First-principles data

FeCu3 [P4/mmm], (110) surface, 7.2 Å film
functional: DFT (PBE)
work function: 4.4 eV

r-TiAl2 (001), 12.1 Å slab
functional: DFT (PBE)
work function: 4.0 eV

Au2AgSn (001) [Cmcm], 9.8 Å slab
functional: DFT (r2SCAN)
work function: 4.6 eV

NbSnS3Se [Cm], ultrathin sheet, 1L nanosheet
functional: DFT-LDA
work function: 5.7 eV

CoCu3 (111) [Pm-3m], 6.1 Å slab
functional: revPBE
work function: 4.2 eV

CoNiGeSi, slab cut parallel to the (001) plane, thickness ≈ 9 Å, indices referred to the ordered cell, Ir substituted for the outermost Co
functional: DFT (PBE)
work function: 4.5 eV

BiSbSe3, Mg substituting for Bi in a sheet, 1 in 4
functional: LAK
remark: doubtful
work function: 5.5 eV

Hf2TaC3 [I4/mmm], (001) surface, 6.8 Å film
functional: DFT (PBEsol)
work function: 3.4 eV

WGe2 (001) [I4/mmm], 12.3 Å slab
functional: DFT (r2SCAN)
work function: 4.6 eV

Cd, (111) film, about 13 Å thick, with Ge for the outermost Cd
functional: DFT (PBEsol)
work function: 4.3 eV

PdNiSi2 [Pmn21], (010) surface, 10.7 Å film
functional: DFT (r2SCAN)
work function: 4.8 eV

rock-salt InN (110), 9.8 Å slab
functional: DFT (PBEsol)
work function: 4.5 eV

Cu4Al3 (11-20) [R-3m], 4.0 Å slab
functional: DFT (PBEsol)
work function: 4.5 eV

Ta2VC3 (010) [Immm], 6.5 Å slab
functional: DFT (PBEsol)
work function: 3.7 eV

1T-TiSe2 [P-3m1], ultrathin sheet, thickness of 4 layers
functional: DFT (PBEsol)
work function: 5.4 eV

MoP [P-6m2], (11-20) surface, 8.1 Å film
functional: DFT (PBE)
work function: 4.5 eV

In (001) [I-43d], 9.0 Å slab
functional: DFT (PBEsol)
work function: 3.9 eV
observed: In (I4/mmm): work function = 4.12 eV

BaSrSi4 [I-4m2], (100) surface, 4.5 Å film
functional: DFT (PBEsol)
remark: doubtful
work function: 2.6 eV

Ti3Te4 (001) [C2/m], 12.4 Å slab
functional: DFT (PBE)
work function: 4.7 eV

VSe [P63/mmc], (11-20) surface, 5.5 Å film
functional: DFT (PBEsol)
remark: not the ground state
work function: 4.4 eV

BaSi [Cmcm], (100) surface, 7.4 Å film
functional: r2SCAN+D3(BJ)
work function: 3.2 eV

TiIrSi [Pnma], (010) surface, 5.8 Å film
functional: DFT (PBEsol)
work function: 4.6 eV

InAuSb2 (11-20) [R3m], 4.5 Å slab
functional: DFT (PBEsol)
work function: 4.5 eV

SrCaMg4 [P63mc], (10-10) surface, 16.5 Å film
functional: DFT (r2SCAN)
work function: 3.0 eV

GeNiSi (110) [F-43m], 9.8 Å slab
functional: DFT (PBEsol)
work function: 4.8 eV

WAs (110) [I41md], 5.9 Å slab
functional: DFT-LDA
work function: 4.7 eV

Hf2Sn2Se3STe4, ultrathin sheet
functional: DFT (PBEsol)
work function: 5.6 eV

IrMoO5 (010) [Amm2], 7.9 Å slab
functional: DFT (PBE)
work function: 5.2 eV

NaHg, (001) film, about 8 Å thick, with Ga for the outermost Hg
functional: DFT (PBE)
work function: 3.2 eV

VSnS4 [P2/m], sheet, 1 layer
functional: DFT-LDA
work function: 6.2 eV

W2Mo (010) [Fmmm], 8.9 Å slab
functional: DFT (PBE)
work function: 4.8 eV

ZrNbCN [P3m1], (11-20) surface, 4.7 Å film
functional: DFT (PBEsol)
work function: 3.6 eV